DFT results

InGa3Se6 (#36) / r²SCAN+rVV10 / formation energy from the elements: -0.69 eV/atom
Li5BiO (#19) / DFT-r2SCAN / formation energy from the elements: -1.19 eV/atom
Na3Cu3O4 (#12) / r²SCAN+U / formation energy from the elements: -1.14 eV/atom
CaMg5Bi3 (#164) / DFT-r2SCAN / formation energy from the elements: -0.45 eV/atom
La2PdAgBi4 (#129) / r²SCAN+rVV10 / formation energy from the elements: -0.76 eV/atom
ZnFeCrO4 (Imma) / r²SCAN+U / formation energy from the elements: -1.98 eV/atom
MoMnGe (#62) / DFT-PBEsol / formation energy from the elements: -0.09 eV/atom
1T-tantalum(IV) sulfide, non-spin-polarized / r²SCAN+rVV10 / formation energy from the elements: -1.19 eV/atom; vs measured: TaS2 (phase not stated): formation enthalpy -84.6 kcal/mol (298 K)
Sc3Si4Bi3 (#123) / r²SCAN+rVV10 / formation energy from the elements: -0.28 eV/atom
YMgAuO3 (#14) / DFT-r2SCAN / formation energy from the elements: -2.55 eV/atom
LaCuSiTe4 (Cc) / r²SCAN+rVV10 / formation energy from the elements: -0.71 eV/atom
Cu2Fe2TeSe3 (C2) / DFT-r2SCAN / formation energy from the elements: -0.28 eV/atom
TiTa2O7 (#14) / r²SCAN+rVV10 / formation energy from the elements: -3.18 eV/atom
ZrGe7 (#51) / DFT-r2SCAN / formation energy from the elements: 0.18 eV/atom
fluorite-type platinum dialuminide (#225) / DFT-r2SCAN / formation energy from the elements: -0.97 eV/atom; vs measured: formation enthalpy -252 kJ/mol (quoted from the de Boer and Pretorius compilations)
Mg2WSe5 (#1) / r²SCAN+rVV10 / formation energy from the elements: -0.91 eV/atom
LiMg2Fe3O4(BO3)2 (#55) / r²SCAN+U / formation energy from the elements: -2.36 eV/atom
Zr3C (#156) / DFT-r2SCAN / formation energy from the elements: -0.54 eV/atom
Mg3VO4 (P63/mmc) / DFT-r2SCAN / formation energy from the elements: -2.78 eV/atom
VO (P2/c) / r²SCAN+U / formation energy from the elements: -2.10 eV/atom; vs measured: VO (face-centred cubic, Fm-3m): formation enthalpy -431.8 kJ/mol (298 K)
MgGeO3 (magnesium metagermanate) (#20) / DFT-r2SCAN / formation energy from the elements: -2.22 eV/atom; vs measured: MgGeO3 (phase not stated): formation enthalpy -1208.3 kJ/mol, or -2.5046 eV/atom (298 K)
SrW5Ge3 (#51) / DFT-r2SCAN / formation energy from the elements: -0.06 eV/atom
Pd2S (#18) / r²SCAN+rVV10 / formation energy from the elements: -0.30 eV/atom
Cu4MgO3 (#71) / DFT-r2SCAN / formation energy from the elements: -0.88 eV/atom